{"formula": "ε-NTi2", "sg": "P42/mnm, tetragonal", "case": "biaxial ε∥ = +1.2%, (110) plane", "xc": "GFN1-xTB (tight binding)", "volume [Å³ per atom]": 12.4, "measured": "unstrained NTi2 (P42/mnm): volume 12.37 Å³/atom (diffraction)"}
{"formula": "Mo3Sb", "sg": "Pm-3n, cubic", "xc": "PET-MAD-S 1.6 (machine-learned potential)", "volume [Å³ per atom]": 16.6}
{"formula": "Sr3ZrTi2O9", "sg": "P-3m1", "xc": "SevenNet-l3i5 (machine-learned potential)", "volume [Å³ per atom]": 13.1}
{"formula": "EuI2", "sg": "Pnma", "xc": "CHGNet 0.3.0 (machine-learned potential)", "volume [Å³ per atom]": 43.6, "measured": "volume 41.82 Å³/atom (293 K, diffraction)"}
{"formula": "PrRbS2", "sg": "R-3m, rhombohedral", "case": "biaxial ε∥ = +0.75%, (0001) plane", "xc": "PET-OMat-S (machine-learned potential)", "volume [Å³ per atom]": 30.6, "measured": "unstrained PrRbS2 (R-3m): volume 29.44 Å³/atom (293 K, diffraction)"}
{"formula": "NiAs-type NbS", "sg": "P63/mmc", "case": "-1.5% uniaxial strain along [1-100]", "xc": "PBEsol", "volume [Å³ per atom]": 15.0, "measured": "unstrained NbS (P63/mmc): volume 15.42 Å³/atom (diffraction)"}
{"formula": "GaNi2PtSc4", "sg": "R-3m, rhombohedral", "xc": "HSE06", "volume [Å³ per atom]": 17.1}
{"formula": "Y4PSe2O", "sg": "P2/m", "xc": "MACE-MPA-0 (machine-learned potential)", "volume [Å³ per atom]": 21.3}
{"formula": "Al3As6In4N", "sg": "R3m, rhombohedral", "xc": "PET-OMat-S (machine-learned potential)", "volume [Å³ per atom]": 24.9}
{"formula": "GaGeMn6", "sg": "P4/mmm, tetragonal", "case": "biaxial ε∥ = +2%, (100) plane", "xc": "PBEsol", "volume [Å³ per atom]": 12.1}
{"formula": "Al4LiMg", "sg": "F-43m, cubic", "xc": "HSE06", "volume [Å³ per atom]": 18.5}
{"formula": "AuSn", "sg": "Cmmm, orthorhombic", "xc": "PET-MAD-S 1.6 (machine-learned potential)", "remark": "doubtful", "volume [Å³ per atom]": 21.6, "measured": "AuSn (P63/mmc): volume 22.35 Å³/atom (diffraction)"}
{"formula": "CdLi2MgP2", "sg": "P-4m2, tetragonal", "xc": "r2SCAN", "volume [Å³ per atom]": 18.4}
{"formula": "MoNb2S8Ta", "sg": "Pmm2, orthorhombic", "case": "[100] axis strained uniaxially by -0.5%", "xc": "GFN1-xTB (tight binding)", "remark": "doubtful: this method may have relaxed the cell to another structure than the given one", "volume [Å³ per atom]": 16.7}
{"formula": "BeHg3S4", "sg": "P-43m, cubic", "case": "biaxial ε∥ = +2.4%, (001) plane", "xc": "r2SCAN", "volume [Å³ per atom]": 22.9}
{"formula": "AgSe", "sg": "I4/m, tetragonal", "case": "[001] axis strained uniaxially by +2.4%", "xc": "r2SCAN", "volume [Å³ per atom]": 25.0}
{"formula": "AlH6KRu", "sg": "P312, trigonal", "xc": "MACE-MPA-0 (machine-learned potential)", "volume [Å³ per atom]": 11.2}
{"formula": "Sc2CrAg", "sg": "P4/mmm", "xc": "SevenNet-0 (machine-learned potential)", "volume [Å³ per atom]": 18.8}
{"formula": "AuLuSi", "sg": "P-6m2, hexagonal", "case": "[0001] axis strained uniaxially by +1.5%", "xc": "PET-OMat-S (machine-learned potential)", "volume [Å³ per atom]": 19.4, "measured": "unstrained AuLuSi (P-6m2): volume 18.79 Å³/atom (diffraction)"}
{"formula": "Al8Mo", "sg": "I4/mmm, tetragonal", "xc": "SevenNet-0 (machine-learned potential)", "remark": "doubtful: it relaxed to a cell whose proportions differ from the given one's by over 8%", "volume [Å³ per atom]": 15.8}
{"formula": "GeLiPdSc", "sg": "P-43m, cubic", "xc": "r2SCAN", "volume [Å³ per atom]": 16.3}
{"formula": "C6Fe2Y", "sg": "P-31m, trigonal", "xc": "PBEsol", "remark": "doubtful: the cell's symmetry or starting geometry may have kept it from a lower structure", "volume [Å³ per atom]": 12.0}
{"formula": "B2Re", "sg": "P63/mmc, hexagonal", "xc": "MS-PBEl", "volume [Å³ per atom]": 8.9}
{"formula": "rocksalt GaN", "case": "biaxial ε∥ = -1.5%, (110) plane", "xc": "PBEsol", "volume [Å³ per atom]": 9.2, "measured": "unstrained GaN (P63mc): volume 11.52 Å³/atom (diffraction)"}
{"formula": "CoPd4RuSi3", "sg": "Amm2, orthorhombic", "xc": "MACE-MPA-0 (machine-learned potential)", "volume [Å³ per atom]": 13.7}
{"formula": "Co8In3Mn4Zn", "sg": "Pm-3m, cubic", "case": "biaxial ε∥ = +0.5%, (110) plane", "xc": "PBEsol", "volume [Å³ per atom]": 12.4}
{"formula": "IrMoRhTa", "sg": "Pmmm, orthorhombic", "xc": "PET-OMat-S (machine-learned potential)", "volume [Å³ per atom]": 15.4}
{"formula": "Zr3O", "sg": "P6322", "case": "at 20 GPa", "xc": "PBEsol", "volume [Å³ per atom]": 15.6, "measured": "Zr3O (R-3c) at ambient pressure: volume 17.83 Å³/atom (diffraction)"}
{"formula": "PtRh6Zn", "sg": "Cmmm, orthorhombic", "xc": "PBEsol", "volume [Å³ per atom]": 13.6}
{"formula": "Ca3Ti2O7", "sg": "Cmc21", "case": "at 10 GPa", "xc": "PET-OMAD-S (machine-learned potential)", "volume [Å³ per atom]": 11.1}
{"formula": "AgLiNi4Zr4", "sg": "P4/m, tetragonal", "xc": "SOGGA", "volume [Å³ per atom]": 16.1}
{"formula": "GaInO4Zn", "sg": "R3m, rhombohedral", "case": "biaxial ε∥ = -3%, (11-20) plane", "xc": "PET-OMat-S (machine-learned potential)", "volume [Å³ per atom]": 11.8}